Crystal & Symmetry & System & Functional & Volume [Å³ per atom] & experiment \\
\hline
triclinic Na$_{12}$Ce$_7$O$_{19}$(O$_2$) & No. 1 & - & r²SCAN & 14.4 & - \\
Sr2PdSe & R-3m & - & r²SCANh & 30.4 & - \\
NaVO3 & Pbcn & - & r²SCAN & 14.0 & NaVO3 (Cc): volume 13.74 Å³/atom (diffraction) \\
orthorhombic GeF$_2$ & No. 19 & - & r²SCAN+rVV10 & 15.2 & volume 16.73 Å³/atom (diffraction) \\
trigonal RbAlGeO$_4$ & No. 159 & - & r²SCAN & 16.0 & - \\
trigonal NaLiHfZr$_3$N$_6$ & No. 151 & - & GGA-PBEsol & 11.8 & - \\
trigonal Hf$_6$Pt$_8$C$_3$ & No. 147 & without spin polarization & r²SCAN & 15.5 & - \\
monoclinic Zn$_{16}$ReP$_7$N$_{24}$ & No. 8 & - & r²SCANh & 10.6 & - \\